Computed values

With MACE-MPA-0+D3(BJ) (machine-learned potential), we obtain for trigonal InGa2Al3As6 [P3m1] (ε_[11-20] = -0.8%, uniaxial) an atomic volume of 24 Å^3/atom. With HSEsol, we obtain for OsRuFe2P4 [Pm] a N(E) within ~0.2 eV of E_F of 0.133 states/eV per atom, an electron spin polarization in an energy window around E_F of -28.40 % and a largest local magnetic moment (spin contribution) of 1.061 μB. With PET-MAD-S 1.6+D3(BJ) (machine-learned potential), we obtain for Anh-B (Mg14Si5O24) an atomic volume of 10 Å^3/atom. When Mg14Si5O24 (Pbam) is measured, the volume is 9.72 Å³/atom (diffraction). Calculations on La2CoN3 [Immm] with PBEsol yield a net magnetization of 0.3 μB per atom. Calculations on monoclinic Cs2HgSe2 [C2/m] (+2.4% (001) biaxial strain) with HSE06 yield a calculated minimum direct energy gap of 2.500 eV. Experiment gives Cs2HgSe2 (Pbam) an optical gap of 3.0 eV (at an unstated temperature, by diffuse reflectance, on a powder). Calculations on tetragonal Ir2GaB2 [I4/mmm] with SCAN yield a N(E) within ~0.2 eV of E_F of 0.424 states/eV per atom. Calculations on trigonal ScInN2 [P3m1] with r²SCAN+rVV10 yield an electron effective mass of 0.22 m₀. With vdW-DF3-opt2, we obtain for triclinic C14H10Ga2Cl4O4 [P-1] (remark: doubtful) a harmonic average of the effective mass of holes over crystal directions of 4.951 m₀.